Computed values

Crystal & Space group & Case & Theory & Remark & Result & experiment \\
\hline
BaSrTi$_{2}$O$_{6}$ & No. 8 & neutral V$_{Ti}$ defect (site 1 of 2), 30-atom cell & DFT (PBEsol) & - & net spin moment of the cell 4 μB; largest spin moment on one atom 0.578 μB & - \\
Sn3Si2Ge3 & Cm & - & DFT (r2SCAN) & - & energy of formation 0.16 eV per atom & - \\
Al$_{6}$C$_{3}$N$_{2}$ & No. 166 & neutral C$_{Al}$ defect (next to 1 C and 3 N), 33-atom cell, from the pure elements & PBE+D3(BJ) & doubtful: it includes the strain energy of another functional's geometry & defect formation energy 5.41 eV & - \\
WMoO6 & P4mm & N substituting for O (next to 1 W), 8.33% N & DFT (PBEsol) & - & net spin moment of the cell 1.075 μB; largest spin moment on one atom 0.620 μB & - \\
SrAg$_{2}$(110) surface & No. 74 & 4.0 Å film & DFT (PBEsol) & - & mean distance to the nearest neighbour 2.840 Å; distance between the film's outermost nuclei 2.719 Å; shortest distance between two atoms 2.716 Å & - \\
Ga$_{8}$Se$_{7}$S & No. 8 & - & PBE+D3(BJ) & - & mean electron mass 0.12 electron masses & - \\
VSe$_{2}$ & - & Nb$_{V}$ defect in a sheet, under +1.5% of biaxial strain in its plane, 14.3% Nb & DFT (PBEsol) & not the ground state & density of states within about 0.4 eV of the Fermi level 0.593 states/eV per atom; spin polarisation near the Fermi level -1.53 % & - \\
chalcopyrite GaAlP$_{2}$ & - & neutral P$_{Ga}$ defect, 32-atom cell & DFT (r2SCAN) & doubtful & net spin moment of the cell 0.206 μB; largest spin moment on one atom 0.028 μB & - \\
CoCu$_{4}$ & No. 12 & - & DFT (PBEsol) & - & volume 11.1 Å³ per atom & - \\
InB$_{2}$N$_{3}$ & No. 156 & - & DFT (PBEsol) & - & calculated gap between filled and empty levels 0.000 eV & - \\
NaAlSi & No. 129 & neutral H$_{i}$ defect, under +0.75% of biaxial strain in the (001) plane, 24-atom cell & DFT (PBEsol) & - & density of states within about 0.4 eV of the Fermi level 0.175 states/eV per atom & - \\
Hf$_{3}$P$_{2}$(010) surface & No. 62 & 7.1 Å film & PET-OMat-S (machine-learned potential) & - & surface energy 1.92 J/m² & - \\
ZrN & - & slab model of the (10-10) surface, about 8 Å thick, with As for the outermost N & DFT-LDA & - & density of states within about 0.2 eV of the Fermi level 0.474 states/eV per atom & - \\
GeSb$_{2}$Te$_{4}$ & - & neutral V$_{Sb}$ defect (site 1 of 2) in a sheet, 28-atom cell, from the pure elements & PET-OMat-S (machine-learned potential) & - & defect formation energy 0.59 eV & - \\
WMoSi$_{4}$(110) surface & No. 67 & 7.8 Å film & DFT (PBE) & - & density of states within about 0.2 eV of the Fermi level 0.428 states/eV per atom & - \\
Na$_{2}$PNbS$_{6}$ & No. 146 & - & DFT (PBE) & - & hole mass (harmonic mean over directions) 1.660 m_e & - \\
3C-SiC(110) surface & - & 9.3 Å film, hydrogen-capped & PET-MAD-S 1.6 (machine-learned potential) & - & surface energy relative to the bulk and H2 molecules 0.072 J/m² & - \\
GaTe & - & freestanding sheet & PBE+D3 & - & ionization potential 5.27 eV & - \\
PbGa2O4 & Ama2 & Br substituting for O (site 2 of 3), 4.17% Br & DFT (PBEsol) & - & lattice constant a 8.712 Å; lattice constant b 9.637 Å; lattice constant c 5.280 Å; mean distance from the doped site to its 2 nearest neighbours 2.510 Å; change in volume per atom 5.321 % & - \\
YPbPS & - & slab model of the (110) surface, about 12 Å thick (on the ordered crystal's own axes), with Bi for the outermost Y & hybrid DFT (HSE06) & - & calculated smallest direct gap 0.455 eV & - \\
LiAg3Pd2H4 & Amm2 & - & DFT (r2SCAN) & - & energy of formation -0.06 eV per atom & - \\
Ta$_{3}$Si$_{2}$Ge$_{4}$ & No. 5 & - & DFT (PBEsol) & - & density of states within about 0.4 eV of the Fermi level 0.312 states/eV per atom; energy of mixing from TaSi2 and TaGe2 in the P6222 structure 18.31 meV/atom & - \\
NbSnSeS$_{3}$ & No. 6 & - & PET-OMat-S (machine-learned potential) & doubtful: it includes the strain energy of another functional's geometry & energy of formation -0.58 eV per atom & - \\
Co$_{2}$GeSi(001) surface & No. 4 & 4.6 Å film & DFT (PBE) & - & surface energy 1.77 J/m² & - \\
beta-AlH$_{3}$ & - & - & DFT (PBE) & - & energy of formation -0.01 eV per atom & formation enthalpy = -8.001 kJ/mol (powder, DSC) \\
HfPdSi & Pnma & Sb substituting for Si, 1 in 8 & DFT (PBE) & - & substitution energy 1.28 eV & - \\
Ga$_{2}$AlN$_{3}$(11-20) surface & No. 156 & 4.8 Å film & DFT (PBE) & - & surface energy 1.95 J/m² & - \\
Si4Ge3C & P-43m & B substituting for Si, 1 in 16 & DFT (PBE) & - & lattice constant a 5.252 Å; mean distance from the doped site to its nearest neighbour 1.744 Å; change in volume per atom -2.597 % & - \\
CuAgBr$_{2}$ & No. 115 & neutral Ag$_{Cu}$ defect, 32-atom cell & r2SCAN+D3(BJ)-ATM & - & calculated widest gap near the Fermi level 0.787 eV; calculated gap between filled and empty levels 0.787 eV & - \\
ZrVP(100) surface & No. 62 & 13.1 Å film & DFT (r2SCAN) & - & work function 4.59 eV & - \\
Ge$_{5}$Si$_{3}$ & No. 25 & neutral V$_{Ge}$ defect (next to 1 Ge and 3 Si), 32-atom cell, Si-rich & DFT (r2SCAN) & - & defect formation energy 3.89 eV & - \\
Cd$_{4}$S$_{2}$SeTe & No. 8 & - & Stillinger-Weber (force field) & - & volume 27.7 Å³ per atom & - \\